When InNbO4 (P2/c) is measured, the volume is 11.96 Å³/atom (diffraction). We ran DFT-HSE06 on InNbO4 in P2/c and found that its mean atomic volume is 12.0 Å^3/atom.
When GaTiTaO6 in P4_2nm, no. 102 is calculated with DFT-r2SCAN, the mean atomic volume is 10.7 Å^3/atom.
We ran DFT-r2SCAN on NbNiSi in Pnma, no. 62 and found that its mean atomic volume is 13.4 Å^3/atom.
When CrB-type YSi in Cmcm is calculated with DFT-r2SCAN, the mean atomic volume is 21.7 Å^3/atom.
We ran DFT-r2SCAN on HfTa2B4 in Immm, no. 71 and found that its mean atomic volume is 10.6 Å^3/atom.
In the lab, Sc(CH3PO3)F·H2O (P212121) shows a volume of 10.21 Å³/atom (93 K, diffraction). When Sc(CH3PO3)F·H2O in P2_12_12_1, no. 19 is calculated with DFT-r2SCAN, the mean atomic volume is 10.2 Å^3/atom.
We ran r2SCAN+rVV10 on ScInTe3 in R3m, no. 160 and found that its mean atomic volume is 33.0 Å^3/atom.
We ran r2SCAN+rVV10 on GeSi7 in P-43m and found that its mean atomic volume is 20.3 Å^3/atom.
We ran DFT-r2SCAN on PbMg2F6 in P4/mmm, no. 123 and found that its mean atomic volume is 13.8 Å^3/atom.
We ran DFT-r2SCAN on MgHgSi2As4 in I-4, no. 82 and found that its mean atomic volume is 23.7 Å^3/atom.
We ran DFT-r2SCAN on Bi4Au3O12 in Im-3, no. 204 and found that its mean atomic volume is 14.9 Å^3/atom.
In the lab, Fe3Pt (Pm-3m) shows a volume of 12.97 Å³/atom (diffraction). We ran DFT-r2SCAN on Fe3Pt in P-6m2 and found that its mean atomic volume is 13.3 Å^3/atom.
When MnPt5 in Cmmm is calculated with DFT-r2SCAN, the mean atomic volume is 15.1 Å^3/atom.
Measurements on Cu5O2(PO4)2 (P-1) find a volume of 11.35 Å³/atom (diffraction). When Cu5O2(PO4)2 in P-1, no. 2 is calculated with DFT-r2SCAN, the mean atomic volume is 11.1 Å^3/atom.
In experiments on ZnS (P63mc), the volume is 19.81 Å³/atom (4-layer polytype, diffraction). We ran DFT-r2SCAN on 4H-ZnS in P6_3mc, no. 186 and found that its mean atomic volume is 19.6 Å^3/atom.
When Hf6Zn7 in R-3m is calculated with DFT-r2SCAN, the mean atomic volume is 17.2 Å^3/atom.
In the lab, V2C (Pbcn) shows a volume of 10.99 Å³/atom (diffraction). When α-V2C is calculated with DFT-r2SCAN, the mean atomic volume is 10.8 Å^3/atom.
When Cd2ZnSe3 in Cmc2_1, no. 36 is calculated with DFT-r2SCAN, the mean atomic volume is 26.6 Å^3/atom.
We ran r2SCAN+U on NaYMnWO6 in P21 and found that its mean atomic volume is 11.9 Å^3/atom.
When Ag5Cr2F12 in P-1, no. 2 is calculated with r2SCAN+U, the mean atomic volume is 14.0 Å^3/atom.
Measurements on Cr (Im-3m) find a volume of 11.99 Å³/atom (diffraction). We ran DFT-r2SCAN on α-Cr (spin-restricted) and found that its mean atomic volume is 11.3 Å^3/atom.
We ran r2SCAN+U on Y3VO6 in R-3, no. 148 and found that its mean atomic volume is 13.6 Å^3/atom.
We ran r2SCAN+D4 on SbSiTe3 in R-3, no. 148 and found that its mean atomic volume is 32.8 Å^3/atom.
We ran DFT-r2SCAN on RbN2 in Immm, no. 71 and found that its mean atomic volume is 21.7 Å^3/atom.
We ran DFT-r2SCAN on Mg2Al2Se4S in P-3m1, no. 164 and found that its mean atomic volume is 23.0 Å^3/atom.
We ran DFT-r2SCAN on La2Fe2Co15 in R-3m, no. 166 and found that its mean atomic volume is 13.3 Å^3/atom.
When Zr2FeCo3 in R-3m, no. 166 is calculated with revTPSS, the mean atomic volume is 13.5 Å^3/atom.
We ran DFT-r2SCAN on Ca8Y in I4/mmm, no. 139 and found that its mean atomic volume is 41.7 Å^3/atom.
When GaVO4 in P-1, no. 2 is calculated with DFT-r2SCAN, the mean atomic volume is 9.8 Å^3/atom.
When Sr3Al3N5 in P-1, no. 2 is calculated with DFT-r2SCAN, the mean atomic volume is 14.7 Å^3/atom.
When ErNiO3 (P21/c) is measured, the volume is 10.52 Å³/atom (diffraction). When ErNiO3 in Pnma, no. 62 is calculated with DFT-r2SCAN, the mean atomic volume is 10.3 Å^3/atom.
We ran DFT-r2SCAN on Ba3V2O7 in I4/mmm, no. 139 and found that its mean atomic volume is 13.8 Å^3/atom.